| Compound | Space group | Theory | Average volume per atom [Å^3/atom] | experiment |
|---|---|---|---|---|
| Nowotny–Juza lithium zinc nitride | - | DFT (LDA) | 9.1 | volume = 9.67 Å³/atom (diffraction) |
| HgTe | F-43m | revTPSS | 35.4 | volume = 33.85 Å³/atom (diffraction) |
| AlB2-type magnesium diboride | P6/mmm, hexagonal | PET-OMATPES (a learned potential that was trained on r2SCAN), at its own relaxed structure and not DFT's | 9.5 | volume = 9.68 Å³/atom (diffraction) |
| Ba2Cu3O4Cl2 | I4/mmm, tetragonal | vdW-DF3-opt2 | 19.1 | volume = 19.10 Å³/atom (diffraction) |
| Ba3MgNb2O9 (barium magnesium niobium oxide) | P-3m1, trigonal | r2SCANh | 13.6 | volume = 13.65 Å³/atom (diffraction) |
| inverse Heusler Fe2CoGa | - | DFT-PBEsol | 11.2 | Fe2CoGa (Fm-3m): volume = 11.99 Å³/atom (diffraction) |
| Ca5(BO3)3F | Cm, monoclinic | DFT-PBE | 12.9 | volume = 12.59 Å³/atom (diffraction) |
| Ba2GdNbO6 (barium gadolinium niobate) | I4/m, tetragonal | RPBE | 16.1 | volume = 15.33 Å³/atom (diffraction) |
| argyrodite Ag8GeS6 | - | DFT (r2SCAN) | 20.1 | volume = 19.99 Å³/atom (diffraction) |
| Nb2C (niobium hemicarbide) | Pnma, orthorhombic | r2SCAN-L | 14.1 | - |
| Re2Al | I4/mmm, tetragonal | RPBE | 14.7 | - |
| monoclinic lanthanum(III) phosphate | - | BLYP | 13.6 | volume = 12.74 Å³/atom (diffraction) |
| KFeO2 | Pbca | r2SCAN+D4 | 15.3 | volume = 15.55 Å³/atom (diffraction) |
| cerussite (lead(II) carbonate) | - | HSEsol | 13.2 | volume = 13.50 Å³/atom (diffraction) |
| pyrite-type ruthenia | - | r2SCAN0 | 9.4 | RuO2 (P42/mnm): volume = 10.45 Å³/atom (diffraction) |
| Heusler Rh2MnSn | - | BLYP | 16.3 | volume = 15.20 Å³/atom (diffraction) |
| cryolite-type potassium hexafluoroyttrate | P21/c, monoclinic | PBE+D3 | 18.8 | - |
| NaH3Se2O6 (sodium trihydrogen selenite) | P21/c, monoclinic | DFT (r2SCAN) | 12.0 | - |
| orthorhombic lithium gallium diselenide | - | rVV10 | 24.1 | volume = 22.98 Å³/atom (diffraction) |
| antifluorite dipotassium monoxide | - | DFT-PBE | 22.6 | volume = 22.22 Å³/atom (diffraction) |
| ZnSc2S4 | Fd-3m, cubic | r2SCAN0 | 20.6 | - |
| CdCl2-type cobaltous chloride | - | rev-vdW-DF2 | 20.1 | volume = 21.09 Å³/atom (diffraction) |
| scheelite-type calcium molybdenum oxide | I41/a, tetragonal | PET-OMATPES (a learned potential that was trained on r2SCAN), at its own relaxed structure and not DFT's | 13.0 | volume = 12.98 Å³/atom (diffraction) |
| Ba3Tb2P4S16 | Pbcn, orthorhombic | r2SCAN+D3 | 24.7 | volume = 24.74 Å³/atom (293 K, diffraction) |
| orthorhombic YTiO3 | - | optB86b-vdW | 11.4 | volume = 11.47 Å³/atom (127 K, diffraction) |
| α-Bi2O3 | P21/c | optB88-vdW | 16.8 | volume = 16.47 Å³/atom (diffraction) |
| Ce3Al | P63/mmc | RPBE | 27.0 | volume = 29.27 Å³/atom (diffraction) |
| orthorhombic PdS2 | Pbca | r2SCAN+D3 | 19.0 | volume = 18.99 Å³/atom (diffraction) |
| B19 TiPt | Pmma | DFT-PBEsol | 15.1 | TiPt (Pm-3m): volume = 16.26 Å³/atom (diffraction) |
| PbVO2(SeO3)F | Pbca, orthorhombic | revPBE | 16.8 | volume = 14.46 Å³/atom (293 K, diffraction) |
| β-silver monoiodide | P63mc, hexagonal | DFT-PBEsol | 33.6 | volume = 34.03 Å³/atom (diffraction) |
| NdB6 (neodymium hexaboride) | Pm-3m, cubic | vdW-DF2 | 10.3 | volume = 10.05 Å³/atom (diffraction) |